Relaxed structures from a DFT study of ZnO (P63mc) with As on 6.25% of the Zn sites (2.6×10²¹ cm⁻³); periodic array of neutral dopants, at the undoped r2SCAN lattice

They can include metastable forms, forms that only their symmetry keeps from distorting, and reference structures, such as a clean host or a free molecule. Many lattices were held, and may come from another functional.

A doped cell (1 As, 16 O and 15 Zn atoms), relaxed in r2SCAN on the undoped crystal's lattice:
32
Lattice="6.471 0 0 3.2355 5.604 0 0 0 10.4233" pbc="T T T"
Zn 3.173 1.832 0.01
As 8.349 4.82 0.095
O 6.393 1.825 1.926
O 4.777 4.624 1.926
O 3.167 1.829 1.967
O 7.956 4.593 2.005
Zn 1.54 0.889 2.598
Zn 4.787 0.932 2.645
Zn 3.201 3.68 2.645
Zn 6.329 3.654 2.654
O 1.578 0.911 4.559
O 4.845 0.929 4.585
O 3.227 3.732 4.585
O 6.452 3.725 4.595
Zn 3.197 1.846 5.16
Zn 6.463 1.861 5.231
Zn 4.843 4.666 5.231
Zn 8.075 4.662 5.195
O 3.221 1.86 7.127
O 6.507 1.928 7.219
O 4.923 4.671 7.219
O 8.163 4.713 7.178
Zn 4.861 0.992 7.707
Zn 3.29 3.713 7.707
Zn 1.63 0.941 7.788
Zn 6.567 3.791 7.781
O 4.821 1.115 9.688
O 3.376 3.618 9.688
O 1.582 0.913 9.776
O 6.821 3.938 9.901
Zn 6.498 1.928 10.397
Zn 4.918 4.663 10.397

A doped cell (1 As, 16 O and 15 Zn atoms), relaxed in r2SCAN on the undoped crystal's lattice:
32
Lattice="6.471 0 0 3.2355 5.604 0 0 0 10.4233" pbc="T T T"
As 8.089 4.952 0.081
O 6.473 1.78 1.949
O 4.855 4.563 1.913
O 8.09 4.562 1.869
O 3.236 1.781 1.95
Zn 1.619 0.824 2.594
Zn 3.285 3.628 2.647
Zn 6.424 3.627 2.647
Zn 4.854 0.921 2.669
O 1.62 0.899 4.559
O 4.856 0.954 4.603
O 3.214 3.762 4.588
O 6.498 3.763 4.588
Zn 3.205 1.875 5.2
Zn 6.507 1.877 5.201
Zn 4.856 4.656 5.254
Zn 8.091 4.709 5.292
O 3.166 1.956 7.167
O 6.543 1.957 7.168
O 4.855 4.668 7.264
O 8.091 4.853 7.3
Zn 1.619 0.949 7.807
Zn 4.854 1.164 7.81
Zn 3.198 3.788 7.817
Zn 6.512 3.789 7.816
O 4.854 2.185 9.51
O 1.619 0.87 9.812
O 2.945 3.91 9.938
O 6.763 3.91 9.937
Zn 3.189 1.888 10.412
Zn 6.519 1.888 10.412
Zn 4.854 4.536 10.363

A doped cell (Zn15AsO16), relaxed in r2SCAN on the undoped crystal's lattice:
{"group": "P3m1", "cell": {"a": 6.471, "c": 10.423}, "sites": [["As", "1c", "2/3", "1/3", 0.9809], ["O", "1b", "1/3", "2/3", 0.4427], ["O", "1b", "1/3", "2/3", 0.9379], ["O", "1c", "2/3", "1/3", 0.162], ["O", "1c", "2/3", "1/3", 0.6931], ["O", "3d", 0.1668, 0.3336, 0.6893], ["O", "3d", 0.1674, 0.3348, 0.1915], ["O", "3d", 0.3115, 0.1557, 0.9407], ["O", "3d", 0.3363, 0.1681, 0.438], ["Zn", "1b", "1/3", "2/3", 0.2557], ["Zn", "1b", "1/3", "2/3", 0.7466], ["Zn", "1c", "2/3", "1/3", 0.5023], ["Zn", "3d", 0.1662, 0.3323, 0.4987], ["Zn", "3d", 0.1706, 0.3412, 0.005], ["Zn", "3d", 0.3288, 0.1644, 0.7453], ["Zn", "3d", 0.3312, 0.1656, 0.2509]]}
